Calculated properties

Measurements on NiPS3 (C2/m) find a band gap of 1.6 eV (monoclinic, approximate). When nickel hexathiohypodiphosphate (NiPS3) (space group C2/m) (geometry: r2SCAN-rVV10) is calculated with B3LYP, the calculated Eg^dir is 3.08 eV.

When ThO2 (Fm-3m) is measured, the band gap is 5.4 eV (fluorite (cubic), single crystal, spectroscopic ellipsometry). We ran GGA-PBEsol on thorium oxide (ThO2) (space group Fm-3m) and found that its calculated Eg^dir is 4.50 eV.

In the lab, NaNO2 (Imm2) shows an optical gap of 3.14 eV (293 K). We ran HSE on NaNO2 (space group Imm2) and found that its calculated Eg^dir is 4.70 eV.

As measured, Tl2Te3 (C2/c) has a band gap of 0.68 eV. When Tl2Te3 (space group Cc) is calculated with HSE06+D3, the calculated Eg^dir is 1.05 eV.

When V2NaO4 (space group C2/c) is calculated with r2SCAN+D4, the calculated Eg^dir is 0.26 eV.

When Pb3BiP3O12 (space group Cc) is calculated with r²SCAN, the calculated Eg^dir is 4.32 eV.

We ran LC-ωPBE on antifluorite dimagnesium plumbide (structure from r2SCAN relaxation) and found that its calculated Eg^dir is 4.25 eV.

As measured, CdSiP2 (I-42d) has a smallest direct gap of 2.71 eV (chalcopyrite, 90 K, thermoreflectance). When chalcopyrite cadmium silicon diphosphide (structure from r2SCAN relaxation) is calculated with TASK, the calculated Eg^dir is 2.11 eV.